According to LAK, In5P4As (I-4m2) has a V/N of 27.3 Å^3/atom.
According to PBE, InGaP2 (P3m1) (-0.75% biaxial strain in the (10-10) plane) has a V/N of 23.4 Å^3/atom.
At the PBE level, MoVO2 (P-3m1) (remark: doubtful) shows a V/N of 9.7 Å^3/atom.
According to PBEsol, Ca2SbBr (P-6m2) has a V/N of 36.4 Å^3/atom.
At the MACE-MPA-0 (machine-learned potential) level, AlSc3N4 (Pmmm) shows a V/N of 10.8 Å^3/atom.
At the PBE level, Ge3Si3N8 (Cc) (+2% biaxial strain in the (100) plane) shows a V/N of 12.0 Å^3/atom.
Measurements on unstrained Ta2O5 (Pmmm) find a volume of 12.73 Å³/atom (diffraction). According to rev-vdW-DF2, tantala (Ta2O5) (Cmmm) (+0.5% biaxial strain in the (001) plane) has a V/N of 13.9 Å^3/atom.
Measurements on ScNi5 (P6/mmm) find a volume of 12.34 Å³/atom (diffraction). At the SevenNet-0 (machine-learned potential) level, ScNi5 (P6/mmm) shows a V/N of 12.8 Å^3/atom.
As measured, PdTe2 (P-3m1) at ambient pressure has a volume of 23.90 Å³/atom (113 K, diffraction). At the PBE level, PdTe2 (P-3m1) (at 6 GPa) shows a V/N of 23.1 Å^3/atom.
At the r2SCAN level, Ti2NbZrSi4 (Pmmm) (at 2.5 GPa) shows a V/N of 15.4 Å^3/atom.
At the r²SCAN+D3(BJ) level, TaZrHf2Se8 (P2/m) (+0.5% uniaxial strain along [010]) shows a V/N of 24.4 Å^3/atom.
At the PET-OMat-S (machine-learned potential) level, InGaAl8As10 (Cm) shows a V/N of 24.1 Å^3/atom.